| Compound | Symmetry | Case | lab value | Functional | Remark | Result |
|---|---|---|---|---|---|---|
| Pt1 S4 Sn1 | P3m1 | - | - | PBE+D3(BJ) | - | cell volume per atom 21 Å^3/atom |
| wurtzite AlP | P6<sub>3</sub>mc | - | - | DFT (PBE) | - | Voigt–Reuss–Hill shear modulus 45.70 GPa; VRH-averaged elastic modulus E 115.7 GPa; elastic tensor component C<sub>11</sub> 149.5 GPa; elastic tensor component C<sub>12</sub> 55.70 GPa; elastic tensor component C<sub>13</sub> 40.42 GPa |
| InGaSeTe | P-6m2 | - | - | PET-OMat-S+D3(BJ) (machine-learned potential) | - | lowest optical-branch frequency at the BZ center (negative for an imaginary mode) 18.31 1/cm |
| CsAgF3 | I4/mcm | - | volume 17.94 Å³/atom (diffraction) | CHGNet 0.3.0 (machine-learned potential) | - | cell volume per atom 20 Å^3/atom |
| Li2 Nb1 O6 Ta1 | C2 | (001) biaxial strain, ε = -3% | - | MACE-MPA-0 (machine-learned potential) | - | cell volume per atom 12 Å^3/atom |
| O3 Sr1 Ti1 | R3m | - | O3 Sr1 Ti1 (Pm-3m): Young's modulus 267 GPa; O3 Sr1 Ti1 (perovskite, cubic, Pm-3m): shear modulus 116.78 GPa (298 K, Hill average of single-crystal constants, ultrasonic pulse) | PET-OMAD-S (machine-learned potential) | doubtful: the cell is unstable against strain in DFT | Voigt–Reuss–Hill shear modulus 70.37 GPa; VRH-averaged elastic modulus E 181.6 GPa; elastic tensor component C<sub>11</sub> 290.4 GPa; elastic tensor component C<sub>12</sub> 94.60 GPa; elastic tensor component C<sub>13</sub> 68.99 GPa; elastic tensor component C<sub>33</sub> 256.6 GPa |
| Ge1 In2 O7 Si1 | Cm | -2% [100] uniaxial strain | - | DFT (PBEsol) | - | calculated energy gap 2.5 eV |
| MgInAlO4 | R3m | - | - | DFT (PBEsol) | - | reciprocal of the direction-averaged inverse hole effective mass 2.540 m₀ |
| Au3 Y1 | Pm-3m | - | - | PET-OMat-S (machine-learned potential) | - | lowest optical-branch frequency at the BZ center (negative for an imaginary mode) 55.75 1/cm |
| N2 Si1 Zn1 | P3m1 | - | - | DFT (PBE) | - | electron band mass 0.22 m₀ |
| Al2 Ni1 Rh1 | P4/mmm | at 12 GPa | - | DFT (PBEsol) | - | cell length a 2.880 Å; unit cell dimension c 5.692 Å; mass per unit volume 7.580 g/cc; average nearest-neighbor distance ⟨d<sub>NN</sub>⟩ 2.466 Å; ⟨d<sub>NN</sub>⟩ (Ni site, 8-fold coordination) 2.446 Å |
| Ni | Fm-3m | - | shear modulus 80 GPa, Young's modulus 199.5 GPa (293 K, unmagnetised, soft), C11 248.1 GPa (single crystal, 300 K) | optB86b-vdW | - | density of states at the Fermi level 1.717 states/eV per atom; mean Fermi velocity ⟨v<sub>F</sub>⟩ 2.794 10⁵ m/s; spin polarisation near the Fermi level -81.01 %; Voigt–Reuss–Hill shear modulus 97.41 GPa; VRH-averaged elastic modulus E 253.4 GPa; elastic tensor component C<sub>11</sub> 292.1 GPa |
| Bi2 Cl1 O4 Y1 | P4/mmm | +2.25% [001] uniaxial strain | - | revTPSS | doubtful | reciprocal of the direction-averaged inverse hole effective mass 0.950 m₀ |
| Hf1 N4 Si2 | Pm | - | - | MACE-MPA-0 (machine-learned potential) | - | formation energy per atom -1.1 eV per atom |
| Al1 Tl3 | P-6m2 | - | - | LDA (VWN) | - | calculated energy gap 0.0 eV |
| Ag1 Al3 | Pm-3m | - | - | PET-MAD-S 1.6 (machine-learned potential) | - | lowest optical-branch frequency at the BZ center (negative for an imaginary mode) 119.1 1/cm |
| Ga1 Se1 | - | 2D slab | - | PW91 | without LO-TO splitting | maximum zone-center phonon frequency (no LO-TO splitting) 301 1/cm |
| GeSi4C4Sn | R3m | +0.8% biaxial strain in the (0001) plane | - | DFT (PBE) | - | cell volume per atom 14 Å^3/atom |
| C2 Hf1 Si1 | R3m | - | - | SevenNet-l3i5 (machine-learned potential) | doubtful: the cell is unstable against strain in DFT | elastic tensor component C<sub>44</sub> 35.89 GPa; Hill-averaged Poisson ratio 0.339; isotropic aggregate V<sub>P</sub> 5.908 km s⁻¹; S-wave velocity of the polycrystalline material 2.915 km s⁻¹; Debye temperature Θ<sub>D</sub> from the average sound velocity 408.4 K |
| Bi2STe2 | - | sheet | - | PBE+D3(BJ) | doubtful | E<sub>vac</sub> − E<sub>CBM</sub> 5.0 eV |
| Hf2ZrCN2 | C2/m | Immm order | - | DFT (PBEsol) | - | N(E) within ~0.4 eV of E<sub>F</sub> 0.266 states/eV per atom |
| Zr10SiAsSb6 | P-31m | +1% uniaxial strain along [0001] | - | SevenNet-0 (machine-learned potential) | - | cell volume per atom 21 Å^3/atom |
| Bi1 Br1 O4 Sb1 Y1 | I4/mmm | (001) biaxial strain, ε = -0.75% | - | DFT (PBEsol) | - | cell length a 5.360 Å; unit cell dimension c 18.07 Å; mass per unit volume 7.209 g/cc; average nearest-neighbor distance ⟨d<sub>NN</sub>⟩ 2.312 Å; smallest first-neighbour distance of yttrium 2.346 Å; longest Y–neighbour distance in the first coordination sphere 2.346 Å |
| Al7 Ni1 Pt2 Ru4 | P4mm | at 6 GPa | - | DFT (PBEsol) | - | cell volume per atom 13 Å^3/atom |